Simulation summary

TiScBr6 [R-3]
functional: DFT (PBEsol)
total magnetic moment per atom: 0.12 μB per atom

GeIn2N4Zn [#121]
functional: vdW-DF2
elastic stiffness constant C44: 89.38 GPa
Poisson's ratio (Hill): 0.267
longitudinal acoustic velocity (polycrystalline average): 5.777 km s⁻¹
isotropic aggregate VS: 3.256 km s⁻¹
Debye temperature (elastic): 439.8 K

Cr3MoNb2 [#166]
functional: SevenNet-0 (machine-learned potential)
atomic volume: 14.8 Å^3/atom

calcium telluride (CaTe) [#166]
functional: rev-vdW-DF2
computed band gap: 2.22 eV
lab value: CaTe (Fm-3m): optical gap 4.1 eV

LiPd8 [#139]
functional: HSE03
atomic volume: 14.6 Å^3/atom

enargite-type copper selenophosphate, +3% uniaxial strain along [100]
functional: HSE06 hybrid DFT
remark: doubtful: the result may owe much to the strain of another method's geometry
computed smallest direct gap: 1.093 eV
lab value: unstrained Cu3PSe4 (Pmn21): band gap 1.4 eV (powder, 295 K, diffuse reflectance)

Ag4MoNi3 [#160]
functional: DFT (PBEsol)
formation energy per atom: 0.30 eV per atom

BiSc4Se3 [#47]
functional: MACE-MPA-0 (machine-learned potential)
remark: without LO-TO splitting
highest Γ-point phonon frequency: 248 1/cm

Mn3Sn [Pm-3n]
functional: DFT-LDA
remark: not the ground state; doubtful
formation energy per atom: 0.28 eV per atom

Co6Nb4Ta3 [#166], +1.5% biaxial strain in the (0001) plane, other dimensions held
functional: r2SCAN meta-GGA
electronic DOS in a window of about ±0.4 eV centered on the Fermi energy: 1.000 states/eV per atom
energy relative to the unstrained structure: 9.555 meV per atom
mean in-plane stress σ∥ (positive = tensile): 7.422 GPa

ZrNi2Sb2 [I4/mmm]
functional: LAK
atomic volume: 18.9 Å^3/atom

Ba4NbNiO8 [#65]
functional: r2SCAN meta-GGA
remark: doubtful
harmonic mean of the directional hole effective masses: 0.801 m₀

Fe7Ru [#225]
functional: SevenNet-l3i5 (machine-learned potential)
formation energy per atom: 0.05 eV per atom

Rh5Al3 [Cmmm], +1% biaxial strain in the (001) plane, other dimensions held
functional: r2SCAN meta-GGA
electronic DOS in a window of about ±0.2 eV centered on the Fermi energy: 0.550 states/eV per atom
energy relative to the unstrained structure: 3.907 meV per atom
mean in-plane stress σ∥ (positive = tensile): 4.766 GPa

AlCuGa4Te8 [#111]
functional: B3LYP
computed smallest direct gap: 1.209 eV

rutile ruthenium dioxide, -3% biaxial strain in the (001) plane
functional: DFT (PBEsol)
atomic volume: 9.9 Å^3/atom
lab value: unstrained RuO2 (P42/mnm): volume 10.45 Å³/atom (diffraction)

N6Sr [#11], +0.5% uniaxial strain along [100]
functional: PET-OMAD-S (machine-learned potential)
atomic volume: 14.0 Å^3/atom

N2Si [#205], -1.2% uniaxial strain along [001]
functional: GFN1-xTB (tight binding)
remark: doubtful
electron effective mass: 1.79 m₀

CoGa2Hf6 [#189], at 12 GPa
functional: rSCAN
electronic DOS in a window of about ±0.2 eV centered on the Fermi energy: 0.963 states/eV per atom

CoMnSi2Ti [#119]
functional: r2SCAN meta-GGA
remark: doubtful
formation energy per atom: -0.46 eV per atom

IrMoO5 [Amm2], at 4 GPa
functional: r2SCAN meta-GGA
longest O bond length in the first coordination shell: 2.057 Å
ΔV/V: -1.794 %

In2O6Sr3 [#139], +1.5% biaxial strain in the (001) plane
functional: MACE-MPA-0 (machine-learned potential)
atomic volume: 16.7 Å^3/atom

AlBN2 [#156]
functional: rMS-RPBEl
harmonic mean of the directional hole effective masses: 0.774 m₀

Zr2GaSe4 [P2/m]
functional: r2SCAN meta-GGA
formation energy per atom: -1.27 eV per atom